Computed values

We ran HSE06 hybrid DFT on Ca₂SiO₄ in Fd3̄m and found that its average volume per atom is 12 Å3/atom. Experiment gives Ca2SiO4 (P21/c) a volume of 12.32 Å³/atom (diffraction).